Calculated properties

compound  symmetry  case  method  remark  result  measured
V3CAs  No. 63  -  N12  -  computed bandgap energy 0.00 eV  -
C10H6Al2F4N4  No. 12  -  HSE06+D3  -  atomic volume 12.1 Å^3/atom  -
TiRuNi3Al3 intermetallic  No. 38  -  r2SCAN  -  atomic volume 12.6 Å^3/atom  -
C4H3BrN2  P21/c  at 2 GPa  r²SCAN+D3(BJ)  -  atomic volume 10.8 Å^3/atom  C4H3BrN2 (P21/c) at ambient pressure: volume 12.61 Å³/atom (193 K, diffraction)
CF4 phase II  -  at 8 gigapascals  HSE06+D3  doubtful: two programs disagree under rVV10  atomic volume 9.5 Å^3/atom  CF4 (C2/c) at ambient pressure: volume 13.32 Å³/atom (diffraction)
indium oxide (In2O3)  No. 63  -  r2SCAN  -  electron band mass 0.15 m₀  In2O3 (Ia-3): electron mass 0.3 m_e (crystalline)
rock-salt InAs  No. 225  -  PET-OMAD-S (machine-learned potential)  -  atomic volume 22.6 Å^3/atom  InAs (F-43m): volume 27.79 Å³/atom (diffraction)
SrCd2Sn2 intermetallic  No. 11  -  r²SCAN+SOC  -  heat of formation -0.38 eV/atom  -
Ag4Mg5Ga intermetallic  No. 123  -  vdW-DF-cx  doubtful: it includes the strain energy of another functional's geometry  heat of formation -0.21 eV/atom  -
PtPdSe3S  Cm  -  LDA  -  near-Fermi-level density of states (DOS, window half-width ≈ 0.4 eV) 0.221 states/eV per atom  -
ScAuAg intermetallic  No. 107  -  TM  -  near-Fermi-level density of states (DOS, window half-width ≈ 0.2 eV) 0.369 states/eV per atom; mean magnitude of the group velocity on the Fermi surface 5.406 10⁵ m/s  -
Hf2S3Se  -  sheet  GLLB-SC  -  harmonic mean of the directional hole effective masses 0.268 m₀  -